First-principles data

Within PET-OMAD-S (machine-learned potential), CuAlGe in F-43m (remark: without LO-TO splitting) is found to have a highest-frequency Γ mode without LO–TO splitting of 268 cm⁻¹.

Experimentally, unstrained MoS2 (P63/mmc) has a highest zone-centre phonon of 470 cm⁻¹ (300 K, infrared reflectivity). rhombohedral MoS2 (+1% uniaxial deformation along [1-100]) was studied in HSE06+D3 (remark: without LO-TO splitting), where its highest-frequency Γ mode without LO–TO splitting equals 493 cm⁻¹.

Zr2Si in I4/mcm (lattice parameters set to Zr2Ge values) was studied in DFT-HSE06 (remark: without LO-TO splitting), where its highest-frequency Γ mode without LO–TO splitting equals 329 cm⁻¹.

Within DFT-HSE06, NbVAu2 in P4/mmm (+1.5% equibiaxial strain in (110), other strain components zero) (remark: without LO-TO splitting) is found to have a highest-frequency Γ mode without LO–TO splitting of 185 cm⁻¹.

Ga2BN2Sb in Cm was studied in DFT-PBEsol (remark: without LO-TO splitting), where its highest-frequency Γ mode without LO–TO splitting equals 1370 cm⁻¹.

Within DFT-r2SCAN, Zr3TaC2N2 in R-3m (-1.5% biaxial strain parallel to (0001)) (remark: without LO-TO splitting) is found to have a highest-frequency Γ mode without LO–TO splitting of 660 cm⁻¹.

Hf2N2Se in P63/mmc was studied in r2SCAN+D3(BJ) (remark: without LO-TO splitting), where its highest-frequency Γ mode without LO–TO splitting equals 649 cm⁻¹.

Within MACE-MPA-0 (machine-learned potential), CoCu2In in P4/mmm (remark: without LO-TO splitting) is found to have a highest-frequency Γ mode without LO–TO splitting of 209 cm⁻¹.

Within DFT-PBEsol, TiCuSi2 in P4/nmm (remark: without LO-TO splitting) is found to have a highest-frequency Γ mode without LO–TO splitting of 377 cm⁻¹.

Within DFT-PBEsol, Cd2Sn2AsSb3 in C2 (remark: without LO-TO splitting) is found to have a highest-frequency Γ mode without LO–TO splitting of 205 cm⁻¹.

LaCO in C2/m was studied in DFT-r2SCAN (remark: without LO-TO splitting), where its highest-frequency Γ mode without LO–TO splitting equals 1922 cm⁻¹.

Experimentally, unstrained MgV2O6 (C2/m) has a highest zone-centre phonon of 925 cm⁻¹ (powder, Raman). Within DFT-r2SCAN, MgV2O6 in C2/m (+0.8% biaxial strain in the (001) plane) (remark: doubtful: this method may have relaxed the cell to another structure than the given one; without LO-TO splitting) is found to have a highest-frequency Γ mode without LO–TO splitting of 1014 cm⁻¹.

Within DFT-r2SCAN, LuRu3B in Pm-3m (remark: without LO-TO splitting) is found to have a highest-frequency Γ mode without LO–TO splitting of 560 cm⁻¹.

Within CHGNet 0.3.0 (machine-learned potential), Ca2Co3Au in R-3m (+2% biaxial strain parallel to (10-10)) (remark: without LO-TO splitting) is found to have a highest-frequency Γ mode without LO–TO splitting of 216 cm⁻¹.

ZrTiZn4 in F-43m (+0.75% biaxial strain parallel to (001)) was studied in PET-OMat-S (machine-learned potential) (remark: without LO-TO splitting), where its highest-frequency Γ mode without LO–TO splitting equals 283 cm⁻¹.

Mg2La2Pd in I4/mmm (+1.5% biaxial strain in the (001) plane) was studied in DFT-PBEsol (remark: without LO-TO splitting), where its highest-frequency Γ mode without LO–TO splitting equals 211 cm⁻¹.

Within DFT-PBEsol, YNiSb in P63/mmc (remark: without LO-TO splitting) is found to have a highest-frequency Γ mode without LO–TO splitting of 250 cm⁻¹.

Within SevenNet-0 (machine-learned potential), Ba2AlNbO6 in Fm-3m (lattice parameters set to Ba2AlBiO6 values) (remark: without LO-TO splitting) is found to have a highest-frequency Γ mode without LO–TO splitting of 665 cm⁻¹.

When unstrained Al5C3N (P63mc) is measured, the highest zone-centre phonon is 855 cm⁻¹ (powder, Raman backscattering). Al5C3N in P63mc (-1% uniaxial deformation along [11-20]) was studied in DFT-r2SCAN (remark: without LO-TO splitting), where its highest-frequency Γ mode without LO–TO splitting equals 894 cm⁻¹.

Ag2In3 in P-3m1 was studied in DFT-PBEsol (remark: without LO-TO splitting), where its highest-frequency Γ mode without LO–TO splitting equals 138 cm⁻¹.

SrSn2Te3 in P-3m1 was studied in rev-vdW-DF2 (remark: without LO-TO splitting), where its highest-frequency Γ mode without LO–TO splitting equals 140 cm⁻¹.

Li2PbO3 in C2/c was studied in DFT-PBEsol (remark: without LO-TO splitting), where its highest-frequency Γ mode without LO–TO splitting equals 558 cm⁻¹.

orthorhombic PbCl2 (4 GPa) was studied in DFT-PBEsol (remark: without LO-TO splitting), where its highest-frequency Γ mode without LO–TO splitting equals 239 cm⁻¹.

ZnHgTe2 in P3m1 (+3% biaxial strain in the (11-20) plane, other dimensions held) was studied in DFT-r2SCAN (remark: without LO-TO splitting), where its highest-frequency Γ mode without LO–TO splitting equals 164 cm⁻¹.